Task: estimate the r2SCAN-L result for Mg2InNbO6 (R3).
Answer: mean atomic volume 11.2 A^3/atom

Task: estimate the PET-MAD-S 1.6 (machine-learned potential) result for KBiSeTe (R3m, rhombohedral).
Answer: compression modulus 29 GPa

Q: What does AM05 give for Mg₄ZnS₅ (R3m, rhombohedral) (keeping the Mg₄ZnSe₅ lattice)?
A: The calculated electronic band gap is 2.13 eV.

Task: estimate the DFT (r2SCAN) result for BaWS₄ (I4₁/amd, tetragonal).
Answer: mean atomic volume 32.4 A^3/atom

Q: What does DFT (r2SCAN) give for Co₂B (C2/m, monoclinic)?
A: The mean atomic volume is 8.8 A^3/atom.
As measured, Co2B (I4/mcm) has a volume of 8.85 Å³/atom (diffraction).

Task: estimate the hybrid DFT (HSE06) result for CaYSeS (R3m, rhombohedral) (remark: without LO-TO splitting).
Answer: top zone-centre optical mode 277 1/cm

Q: What does PBEsol+SOC give for Co2FePb (Fm-3m)?
A: The calculated electronic band gap is 0.00 eV.

Q: What does DFT (r2SCAN) give for K₂LiSb (F4̄3m, cubic)?
A: The calculated lowest direct bandgap is 1.706 eV.

Task: estimate the DFT (r2SCAN) result for CsBrCl₂ (R3̄m, rhombohedral).
Answer: unit-cell parameter a 6.257 Å, c 11.89 Å, density 3.506 g/cm^3 and average nearest-neighbor distance 2.692 Å

Q: What does DFT-PBEsol give for ScAuGaAl4 (P4/mmm)?
A: The electrical resistivity at 300 K is 27.5 micro-ohm cm.

Q: What does PET-OMat-S (machine-learned potential) give for VTiTaC3 (C2)?
A: The mean atomic volume is 10.2 A^3/atom.

Task: estimate the DFT-PBEsol result for Gd3ScO (Pm-3m) (at 1.5 GPa) (remark: not the ground state).
Answer: DOS within ~0.2 eV of EF 0.975 states/eV per atom, DOS spin polarization near EF -27.71 % and maximum spin magnetic moment on a single atom 6.941 μ_B

Q: What does MS-B86bl give for MoIr3 (Pm-3m)?
A: The DOS within ~0.2 eV of EF is 0.742 states/eV per atom and the mean Fermi velocity ⟨vF⟩ is 4.838 10⁵ m/s.

Task: estimate the DFT (r2SCAN) result for Nb₃SeO₈ (C2/m, monoclinic).
Answer: calculated electronic band gap 0.00 eV

Q: What does DFT-PBEsol give for Ag₂ZnVTe₄ (I4̄, tetragonal)?
A: The DOS within ~0.2 eV of EF is 0.347 states/eV per atom, the DOS spin polarization near EF is 99.91 % and the maximum spin magnetic moment on a single atom is 1.222 μ_B.

Q: What does DFT-PBEsol give for Zr₂TaNb₅O₁₂ (P1, triclinic) (remark: doubtful)?
A: The static k value is 15.1.

Q: What does r2SCAN+D4 give for Ca₃S₂Se (P3̄m1, trigonal) ((101̄0) in-plane biaxial strain of -3.6%)?
A: The calculated electronic band gap is 2.34 eV.

Task: estimate the HSEsol result for Al₃BAs₄ (Amm2, orthorhombic).
Answer: calculated lowest direct bandgap 1.165 eV

Task: estimate the hybrid DFT (HSE06) result for Ag₂SnPbBr₆ (Cm, monoclinic).
Answer: calculated electronic band gap 3.52 eV

Q: What does DFT (r2SCAN) give for Mn₃CuN (P4̄m2, tetragonal)?
A: The net spin moment is 0.00 μ_B/atom.

Task: estimate the DFT (r2SCAN) result for MgAg2SnSe4 (I-42m).
Answer: lowest ω_opt(Γ) (< 0 if imaginary) 35.14 1/cm

Q: What does DFT-PBEsol give for Y₂ScAg (P4mm, tetragonal)?
A: The mean atomic volume is 25.3 A^3/atom.

Task: estimate the DFT (r2SCAN) result for CsAuCdSe₂ (Cmme, orthorhombic) ((001) biaxial strain, ε∥ = +1.5%, ε⊥ = 0) (remark: without LO-TO splitting).
Answer: top zone-centre optical mode 227 1/cm

Q: What does DFT (r2SCAN) give for Rb₂In₂PbSn (P4mm, tetragonal) ([001], [110] shear strain component = +1.8%)?
A: The lowest ω_opt(Γ) (< 0 if imaginary) is 26.62 1/cm.

Q: What does SOGGA give for CaV₂O₅ (Pmmn, orthorhombic) (remark: doubtful: it includes the strain energy of another functional's geometry)?
A: The formation energy per atom is -2.62 eV/atom.

Task: estimate the PET-MAD-S 1.6 (machine-learned potential) result for HfTi₂AlB (P4/mmm, tetragonal).
Answer: lowest ω_opt(Γ) (< 0 if imaginary) 161.8 1/cm

Q: What does DFT-PBEsol give for Al₃PAs₂ (P3m1, trigonal)?
A: The lowest ω_opt(Γ) (< 0 if imaginary) is 65.01 1/cm, the directionally averaged lattice thermal conductivity κL at 300 K is 47.18 W/mK, the 300 K lattice thermal conductivity (LTC) transverse to the c axis is 52.18 W/mK, the c-axis κ_lat at 300 K is 37.18 W/mK, the average lattice thermal conductivity of the isotopically pure crystal at 300 K is 47.18 W/mK and the average ε∞ is 9.116.

Q: What does DFT (LDA) give for NaLiCs₂S₂ (C2/m, monoclinic)?
A: The effective mass of electrons is 0.29 mₑ.

Q: What does vdW-DF give for Sr₂Au₂Zn₃Si₃ (C2, monoclinic) (remark: doubtful: the cell and its end members may not have kept one structure)?
A: The enthalpy of mixing ΔH_mix from the I4mm end members SrAuZn₃ and SrAuSi₃ is 18.82 meV atom⁻¹.

Task: estimate the TASK result for SnAs₄Se₇ (P3̄m1, trigonal) (keeping the SnSb₄Se₇ lattice).
Answer: calculated lowest direct bandgap 0.640 eV

Task: estimate the DFT (r2SCAN) result for Sr₅S₄Se (C2/m, monoclinic).
Answer: average ε∞ 4.360 and zero-frequency electronic refractive index (directional average) 2.088

Task: estimate the PBEsol+D3(BJ) result for ZnCdH₂O₂F₂ (Pm, monoclinic).
Answer: directionally averaged hole effective mass (harmonic mean) 1.597 mₑ